First-principles data

Calculations on the reaction HfCp(NMe2)3 → C11H22HfN3* + H* (by C-H scission; HfCp(NMe2)3 = (cyclopentadienyl)tris(dimethylamido)hafnium) at a full inhibitor layer of CF3COOH (bound by CF3COOH → C2O2F3* + ½ H2; 6.3 per nm²), less one molecule per cell, on clean (0001) surface of ruthenium (1.57 nm² cell) with r²SCAN+rVV10 (remark: not checked against measurements; the adsorbed precursor is ionized, so this holds only at about one per cell) yield an activation barrier (from the adsorbed state) of 1.40 eV.
Calculations on a self-supporting film (orientation (001), thickness 0.99 nm) of orthorhombic ruthenium silicide (Ru<sub>2</sub>Si) (space group No. 62) (16 atomic layers, both faces Si-terminated and cut 0.24 Å above the next Ru layer) with RPBE on rescaled r²SCAN geometries yield a density of states at the Fermi level of 0.841 states/(eV atom).
With PBE0-D3(BJ)//ωB97X-D3(BJ), we obtain for the gas-phase dissociation Ge(SH)4 → Ge(SH)3 + SH (remark: not checked against measurements) a bond dissociation energy at 0 K of 3.02 eV.
Calculations on the reaction Si2H6(g) → Si2H5* + H* (dissociative adsorption; Si2H5 goes to the Ge atom and H to the Si atom) at two bonded surface atoms (bare Si and bare Ge) on hydrogen-passivated silicon (110) surface outside the reaction site (1.25 nm² cell) with HSE06-D3(BJ)//r²SCAN+rVV10 with a CCSD(T) cluster correction (remark: r2SCAN+rVV10 missed its lab check on barriers) yield an activation barrier (from the adsorbed state) of 0.45 eV, a transition-state energy (relative to the separated reactants) of -0.02 eV, a reverse barrier of 2.22 eV and an overall barrier (largest rise from any state to a later one) of 0.45 eV.
Calculations on the gas-phase reaction HfF4(NMe3) → HfF4 + NMe3 with CCSD(T)//PBE0-D3(BJ) (remark: not checked against measurements) yield a bond dissociation enthalpy at 298 K of 121.2 kJ/mol.
Calculations on one N atom replacing one O atom in a-InGaZnO<sub>4</sub> at a reduced density of 5.24 g/cm³ (at an O site originally bonded to Ga at 1.80 Å, Ga at 1.87 Å, Zn at 1.95 Å, Fermi level at the conduction band minimum, against ½N2 and ½O2) with DD-PBE0 (remark: a learned potential made the glass; not checked against measurements, and a related check on crystals missed; a single hole may be bound too weakly; one site in one model) yield a formation energy (charge 0) of 4.64 eV.
Calculations on disorder due to antisite defects in cubic Al<sub>3</sub>Sc intermetallic (space group No. 221) (long-range order parameter 0.74, where 1 is ordered and 0 random) with PBEsol yield a root-mean-square displacement of the atoms from their lattice sites of 0.07 Å and a largest principal strain against the perfect crystal at equal volume (in any cell, uncertain by up to 2 points) of 0.3 %.
Calculations on planar-constrained hexagonal h-ZnO doped with Ti on 2.08% of cation sites and charge-balanced by 2.08% cation vacancies (stress-free, one quasi-random Zn46TiO48 cell) with r²SCAN+rVV10 yield a mean Bader charge of Zn of 1.31 e, a mean Bader charge of Ti of 2.26 e and a mean Bader charge of O of -1.30 e.
Calculations on orthorhombic molybdenum cobalt boride (MoCo<sub>2</sub>B<sub>4</sub>) (space group No. 71) (axes a < b < c) with r²SCAN yield a lattice constant a of 3.012 Å, a lattice constant b of 3.045 Å and a lattice constant c of 12.366 Å. As measured, it has a = 3.013, b = 3.072, c = 12.524 Å (single crystal, 293 K, single-crystal X-ray diffraction, on the paper's own axes).
Calculations on boron on the silicon site complexed with magnesium on the silicon site in quartz (O<sub>2</sub>Si) (space group No. 154) (charge 0, C1 symmetry, local vibrational mode: the 3rd highest of 4, in a phonon gap) with HSE06 at r²SCAN's lattice (remark: its lab check passed, but had no case like this; may lie within the host's longitudinal optical band) yield a harmonic wavenumber of 921 cm-1.
Calculations on the gas-phase dissociative electron attachment e⁻ + C2HF3 → CF2=CH + F⁻ (parent molecule: trifluoroethylene) with CCSD(T)//ωB97X-D3(BJ) (remark: not checked against measurements) yield a thermochemical threshold energy at 0 K of 1.77 eV.
Calculations on the Σ5 (310)[001] symmetric tilt grain boundary in CsCl-type IrAl with r²SCAN (remark: not checked against measurements) yield a grain boundary energy of 1.368 J/m² and an excess volume per area of 0.50 Å.
Calculations on a free pair of neutral rubidium and mercury atoms (lowest electronic state found, head-on collision, by centre-of-mass energy) with scalar-relativistic ωB97M-V (remark: not checked against measurements) yield a distance of closest approach (at 1000 eV) of 0.719 Å and a distance of closest approach (at 3000 eV) of 0.523 Å.
With scalar-relativistic LDA, we obtain for a free pair of neutral manganese and mercury atoms (lowest electronic state found, head-on collision, by centre-of-mass energy) (remark: not checked against measurements) a distance of closest approach (at 1 eV) of 2.137 Å, a distance of closest approach (at 3 eV) of 1.946 Å, a distance of closest approach (at 10 eV) of 1.686 Å, a distance of closest approach (at 30 eV) of 1.419 Å, a distance of closest approach (at 100 eV) of 1.120 Å and a distance of closest approach (at 300 eV) of 0.876 Å.
With r²SCAN, we obtain for a free-standing 0.86 nm thick (0001) film of Os (space group P63/mmc) (4 atomic layers) (remark: this method missed its lab check on elements' work functions) a work function of 5.36 eV.
Calculations on the abstraction reaction AlCl3 + CH3 → AlCl2 + CH3Cl in the gas phase with ωB97M-V//ωB97X-D3(BJ) (remark: this method missed its lab check on activation energies; the saddle lies below the separated products) yield an activation enthalpy at 298 K (from separated reactants, doublet path) of 132.8 kJ/mol.
Calculations on the second transition state for Ge–O bond cleavage in the GeO<sub>2</sub> cluster model GeCl(OH)<sub>2</sub>-OGeH<sub>3</sub> by HF and H<sub>3</sub>O⁺ in aqueous solution (3 further explicit waters, etchant at 1 mol/L, its parts already together, associative path; at this point: H transfer) with B3LYP-D4/C-PCM yield a Ge-O distance (bond to the leaving group) of 1.824 Å and a magnitude of the imaginary frequency of 480 cm-1.
Calculations on CH<sub>3</sub>CHC(CH)CHCHCH adsorbed on the Si-terminated CoSi<sub>2</sub>(111) surface with r²SCAN+rVV10//rev-vdW-DF2 (remark: the same calculation in rev-vdW-DF2 missed its lab check) yield a formation energy (against CH4(g) and H2(g)) of 7.40 eV.
Calculations on an isolated pair of neutral Be and Zn atoms (lowest electronic state found, positive if the Zn end is positive) with scalar-relativistic r²SCAN yield a dipole moment (0.1 Å apart) of -1.25 D, a dipole moment (0.125 Å apart) of -1.03 D, a dipole moment (0.15 Å apart) of -0.91 D, a dipole moment (0.2 Å apart) of -1.00 D, a dipole moment (0.25 Å apart) of -1.30 D and a dipole moment (0.3 Å apart) of -1.62 D.
Calculations on a single I dopant replacing a host atom 3.7 Å under the Rh(100) surface with BEEF-vdW on rescaled rev-vdW-DF2 geometries (remark: the same calculation in rev-vdW-DF2 missed its lab check on pure metals) yield a substitution energy (I taken from gaseous HI minus ½ H2, Rh returned to solid Rh) of 2.23 eV.
Calculations on the gas-phase reaction SiHBr3 → SiHBr2 + Br with PBE0-D3(BJ) yield a bond dissociation enthalpy at 298 K of 368.0 kJ/mol and a reaction entropy at 298 K and 1 bar of 147 J/(mol K).
Calculations on sulfur on the phosphorus site in cubic GaP with r²SCAN yield a unpaired electrons (charge +1) of 0.0, a unpaired electrons (charge 0) of 1 and a local moment on the S atom (charge 0, in its PAW sphere) of 0.05 μB.
With r²SCAN+rVV10, we obtain for Pca2₁ HfO<sub>2</sub> with Ce on 12.5% of the cation sites, clustered on neighbouring sites (stress-free, Hf28Ce4O64 cell) (remark: not checked against measurements) a mean optical permittivity of 5.02.
With rev-vdW-DF2//r²SCAN+rVV10, we obtain for the etch step (*Si)3SiCl + HCl(g) → (*Si)2SiCl2 + *SiH (HCl breaking the Si-Si back bond) on Si(111), with one H on each top Si atom (1.15 nm² cell) (remark: r2SCAN+rVV10 missed its lab check on barriers; a higher saddle may lie on the way; a lower path may exist; other bonds change too) an activation barrier (from the adsorbed state) of 1.90 eV, a transition-state energy (relative to the separated reactants) of 1.72 eV and a reverse barrier (from an intermediate) of 1.63 eV.